Calculated properties

We ran LDA on Pd3Cu [Pmm2] and found that its D(E) averaged from about 0.2 eV below to about 0.2 eV above E$_F$ is 1.442 states/eV per atom and its average Fermi velocity is 2.373 10⁵ m/s. We ran PBEsol+D3 on B$_2$C$_8$HgN$_8$ [P-3m1, no. 164] (-1.5% equibiaxial strain in (0001)) and found that its calculated smallest direct gap is 4.601 eV. When Li$_2$Nb$_2$SSe$_3$ [P3m1, no. 156] is calculated with PBEsol, the volume per atom is 17.1 A^3/atom. When intermetallic TaNbAu [P4/nmm, no. 129] (fixed TaNbPd cell) is calculated with PBEsol+DMFT, the highest long-lived on-site d-electron moment in the paramagnetic (PM) phase is 0.093 μ_B, the largest unscreened (instantaneous) d-shell local moment is 1.713 μ_B and the quasiparticle mass enhancement factor m*/m$_b$ is 1.031. We ran AM05 on Cu2AsTe [P-6m2] and found that its E$_{form}$ is 0.06 eV/atom. When Sr2CaSbBr3 [P4/mmm] is calculated with PET-OMAD-S (machine-learned potential), the polycrystalline shear modulus in the Voigt-Reuss-Hill approximation is 17.35 GPa, the E$_{Hill}$ is 43.51 GPa, the C$_{11}$ is 68.03 GPa, the C$_{12}$ is 7.47 GPa, the C$_{13}$ is 8.89 GPa and the C$_{33}$ is 79.45 GPa. When unstrained AlSb (F-43m) is measured, the volume is 28.86 Å³/atom (diffraction). When AlSb [P42/mnm] (-1% uniaxial strain along [110]) is calculated with HSE06, the volume per atom is 30.8 A^3/atom. When LaPtI [P-3m1] (+0.75% biaxial strain in the (0001) plane) is calculated with HSE06+D3, the unit-cell parameter a is 4.429 Å, the c lattice constant is 11.61 Å, the crystallographic density D$_x$ is 7.758 g/cm^3, the avg. NN distance r$_{NN}$ is 2.996 Å, the distance from platinum to the closest atom in its first coordination shell is 2.692 Å and the longest Pt–X distance (X = first-shell neighbor) is 2.975 Å. We ran HSE06 on intermetallic Fe$_8$Co$_2$GaSn [I4/mmm, no. 139] (remark: doubtful: it relaxed to a cell whose proportions differ from the given one's by over 8%) and found that its D(E) averaged from about 0.4 eV below to about 0.4 eV above E$_F$ is 0.336 states/eV per atom, its spin polarization P close to the Fermi level is -32.39 % and its largest on-site spin moment is 3.244 μ_B. When CF$_2$Sc$_2$ [R-3m, no. 166] is calculated with HSE06+D3, the unit-cell parameter a is 3.262 Å, the c lattice constant is 21.59 Å, the crystallographic density D$_x$ is 3.502 g/cm^3, the avg. NN distance r$_{NN}$ is 2.210 Å, the distance from carbon to the closest atom in its first coordination shell is 2.264 Å and the longest C–X distance (X = first-shell neighbor) is 2.264 Å. We ran TPSSh on O$_2$S [P2$_1$2$_1$2$_1$, no. 19] and found that its calculated smallest direct gap is 4.263 eV. We ran PBEsol on KRb2InCl6 [R-3] and found that its bulk modulus B$_0$ is 16 GPa. We ran bond-order (force field) on wurtzite TeZn (biaxially strained by +3% in the (11-20) plane, cell otherwise fixed) and found that its lowest optical-branch frequency at the BZ center (negative for an imaginary mode) is 51.49 cm^-1. When tetragonal S$_2$Si (strained +2.25% in shear between [110] and [001]) is calculated with HSE06, the calculated band gap E$_g$ is 4.23 eV. We ran HSE06 on Au3Ag2 [I4/mmm] and found that its volume per atom is 17.6 A^3/atom. We ran BLYP on CaLi$_2$OSe [P4/mmm, no. 123] and found that its calculated smallest direct gap is 2.910 eV.